First-principles data

We ran DFT (r2SCAN) on Ag3Au2Cd [P-62m] and found that its energy of formation is -0.11 eV per atom. When K2LiBO3 (C2) is measured, the volume is 13.66 Å³/atom (diffraction). We ran hybrid DFT (HSE06) on K2LiBO3 [C2] and found that its volume is 13.7 Å³ per atom. When Rb2MnCl5 [P4/mmm] is calculated with r²SCAN linear response, Monte Carlo, the Néel temperature by linear response is 79 K. We ran hybrid DFT (HSE06) on Na2LiSe3 [Pm] (no spin) and found that its energy of formation is -0.91 eV per atom.